- KSn2Cl5 [I4/mcm]: r2SCAN+rVV10 density 3.50 g/cm^3, energy above the convex hull of competing phases -15 meV atom⁻¹, cohesive energy of the solid 3.32 eV atom⁻¹
- KTlSe [Pnma]: r2SCAN, averaged at 300 K mean hole effective mass mh* 0.48 m0
- Ba₂SrHg₂ [I4/mmm]: r2SCAN+rVV10, for the best-conducting or the mean polarisation (remark: above a zero of ε1 at 4.01 eV that is too damped to count) Epl of the lowest plasmon mode (best-conducting or average polarization) 6.52 eV
- CsGeAs₃O₆ [R3]: r²SCAN averaged effective mass of the heavier carrier type (electron or hole) 1.80 m0, mean effective mass ratio max(me*, mh*)/min(me*, mh*) 1.13
- Tl₂PdCl₆ [Fm-3m], temperature: 600, doping: 21: r2SCAN's bands with HSE06's correction to the gap (with spin-orbit coupling) computed band gap (+) or band overlap (−) with spin–orbit coupling 1.70 eV
- GeCl2 [Pnma]: rev-vdW-DF2 mean atomic volume 25 Å3/atom
- PbLa3BiO4(SO4)S2 [Cc]: HSE06 with spin-orbit coupling HSE06+SOC band gap 0.96 eV, VBM spin splitting (HSE06) 99 meV, linear spin-splitting coefficient at the valence band maximum (HSE06) 1.21 eV Å, Rashba contribution to the spin texture at the valence band edge (HSE06) 80 %, single-axis spin fraction at the valence band edge in HSE06 73 %, HSE06 overall share of valence-band-edge spins along a single axis 71 %
- LiPtGaAl [F-43m]: phonons alone in r2SCAN, at 300 K electron λ_mfp (300 K, r2SCAN) 13.7 nm
- Sn₂MoS₂ [P-6m2]: r2SCAN+rVV10 current spin polarization (I_maj − I_min)/(I_maj + I_min) 0.0 %, rms Fermi velocity 11.60 10⁵ m/s, lowest plasma frequency ωp along any direction 0.10 eV, ρλ product 20.2 10⁻¹⁶ Ω m², ρλ along the best axis 13.5 10⁻¹⁶ Ω m², largest principal plasma frequency 6.98 eV
- LaSnSbO6 [R3]: HSE06 net magnetic moment μ 0.0 μB per atom
- CaIn₂Te₃I₂ [P3m1]: r2SCAN+rVV10 net magnetic moment μ 0.0 μB per atom
- CsBF₄ [P4/nbm]: r²SCAN mean atomic volume 18 Å3/atom; vs experiment: CsBF4 (Pnma): volume = 18.12 Å³/atom (diffraction)